Simulation summary

When Sr2OIBr in Ima2 (+1.5% biaxial strain in the (100) plane, other dimensions held) is calculated with vdW-DF-cx, the E_strain is 2.735 meV per atom and the mean in-plane normal stress in the tension-positive convention is 0.937 GPa. When NbGe2 in I4/mmm (on the lattice of WGe2) is calculated with LDA (remark: without LO-TO splitting), the highest-frequency Γ mode without LO–TO splitting is 251 cm-1. We ran PBEsol on BaZn3Si in I4mm and found that its C33 is 87.03 GPa, its C44 is 53.46 GPa, its intraband plasma frequency ω_p (isotropic average) is 5.002 eV, its ab-plane unscreened plasma frequency is 5.051 eV, its c-axis unscreened plasma energy is 4.902 eV and its mean ρ_0 × λ over crystal directions is 14.24 10⁻¹⁶ Ω m². When NbSc2LiO6 in R3 is calculated with r2SCAN, the mean atomic volume is 11.5 Å³ per atom. We ran HISS+SOC on SnTi2HfC4 in P3m1 and found that its calculated lowest direct bandgap is 1.794 eV. When Sc2CuLiSe4 in I-42m is calculated with SevenNet-0 (machine-learned potential), the lowest zone-center optical phonon frequency (negative if imaginary) is 44.77 cm-1. When Ge2Si in P-3m1 (+1.5% biaxial strain in the (0001) plane, other dimensions held) is calculated with PBEsol+SOC (remark: doubtful: the gap is so narrow that the bands may be crossed or inverted), the calculated band gap is 0.14 eV. We ran r2SCAN on VTi2Si3 in Amm2 (-0.8% biaxial strain in the (100) plane) and found that its a-axis length is 3.590 Å, its b-axis lattice constant is 3.714 Å, its lattice constant c is 12.36 Å, its mass per unit volume is 4.652 g cm⁻³, its average nearest-neighbor distance ⟨d_NN⟩ is 2.587 Å and its minimum distance from Ti to its nearest neighbors is 2.583 Å. We ran QSGW on SnCdF6 in P312 and found that its calculated lowest direct bandgap is 9.831 eV. When B1 KF is calculated with HSE06, the mean atomic volume is 19.4 Å³ per atom. In experiments on it, the volume is 19.11 Å³/atom (diffraction). We ran PBEsol on Al2GaBAs4 in Pm (remark: doubtful) and found that its ε_s is 13.1. When Au2CuSbS4 in I-42m is calculated with PBEsol, the D(E) averaged from about 0.2 eV below to about 0.2 eV above E_F is 0.465 states/eV per atom, the shear modulus (VRH average) is 10.18 GPa, the E_Hill is 29.26 GPa, the C11 is 88.20 GPa, the C12 is 70.71 GPa and the C13 is 74.37 GPa. When SnPbSTe in P21/m is calculated with HSE06, the calculated band gap is 0.86 eV. We ran r2SCAN on Al6ScY2 in P6/mmm (on the lattice of Y2ScGa6) (remark: doubtful) and found that its D(E) averaged from about 0.2 eV below to about 0.2 eV above E_F is 0.491 states/eV per atom. When CuLaO2 in P63/mmc is calculated with r2SCAN, the lowest zone-center optical phonon frequency (negative if imaginary) is 30.36 cm-1. We ran vdW-DF3-opt2 on MgRbCsSe2 in I-4m2 and found that its mean atomic volume is 36.0 Å³ per atom. When Al6PdCa in P4/mmm (-2.4% biaxial strain in the (001) plane, other dimensions held) is calculated with vdW-DF-cx, the D(E) averaged from about 0.2 eV below to about 0.2 eV above E_F is 0.287 states/eV per atom, the E_strain is 11.97 meV per atom and the mean in-plane normal stress in the tension-positive convention is -4.400 GPa. We ran WC on FeSi2 in Fm-3m and found that its lowest zone-center optical phonon frequency (negative if imaginary) is 305.5 cm-1. When Be3HgS3Se in P3m1 is calculated with HSE06, the ΔE_f is -0.78 eV atom⁻¹. We ran PET-OMat-S (machine-learned potential) on CoLaP in I41md and found that its C44 is 42.27 GPa, its Poisson's ratio from the Hill-averaged bulk and shear moduli is 0.326, its aggregate compressional wave velocity V_P is 4.863 km s⁻¹, its polycrystalline transverse sound velocity is 2.474 km s⁻¹ and its elastic-constant Debye temperature T_D is 309.6 K. When RuLiF6 in P312 is calculated with LDA (remark: doubtful), the directionally averaged hole effective mass (harmonic mean) is 5.005 m₀. We ran TASK on Ag3TaSe4 in P-43m and found that its directionally averaged hole effective mass (harmonic mean) is 0.723 m₀. We ran TM on VYO4 in I41/amd (-3% biaxial strain in the (001) plane) and found that its mean atomic volume is 12.8 Å³ per atom. When unstrained VYO4 (I41/amd) is measured, the volume is 13.28 Å³/atom (diffraction). When Ir2YMgGe2 in P-3m1 is calculated with r2SCAN, the mean atomic volume is 17.5 Å³ per atom.